First-principles data

## Ni2CuAl2(11-20) surface (space group P3m1), 4.0 Å thick
r²SCAN results
calculated band-gap energy: 0.00 eV

## CdZn2S2Te(11-20) surface (space group P3m1), 8.1 Å thick
HISS results
calculated band-gap energy: 2.80 eV

## VMo, (001)-oriented film, ~12 Å thick ({100} of the parent cubic lattice), outermost Mo replaced by W
GGA-PBEsol results
calculated band-gap energy: 0.00 eV

## KZnP, (11-20)-oriented film, thickness t ≈ 10 Å (ordered-cell indices)
HISS results
calculated band-gap energy: 2.03 eV

## VTeSe4 (space group P-1), sheet, 2 layers
DFT-LDA results
calculated band-gap energy: 0.00 eV

## wolframite-type nickel(II) molybdate(001) surface, 9.7 Å thick
HSE results
remark: not the ground state
calculated band-gap energy: 2.72 eV
experiment: bulk NiMoO4 (P2/c): band gap = 1.7 eV (polycrystal, 295 K, optical reflectance edge)

## RhCo(110) surface (space group P4mm), 7.4 Å thick
HSE results
calculated band-gap energy: 0.00 eV

## Pd3Te2Se2 (space group Cm)
HISS results
calculated band-gap energy: 0.00 eV

## La5PtZn4(110) surface (space group P4/mmm), 5.2 Å thick
r²SCAN results
calculated band-gap energy: 0.00 eV

## Ag2CdGeS4(100) surface (space group I-42m), 11.2 Å thick
HSE12 results
calculated band-gap energy: 2.30 eV
experiment: bulk Ag2CdGeS4 (Pna21): band gap = 2.32 eV (UV/vis/NIR diffuse reflectance)

## MoGeSi (space group P4/mmm), (110) surface, 6.9 Å film
r²SCAN results
calculated band-gap energy: 0.00 eV

## Ca2Pd2Cu, (100)-oriented film, thickness t ≈ 7 Å (ordered-cell indices), Ba substitution at the outermost Ca sites
HSE results
calculated band-gap energy: 0.00 eV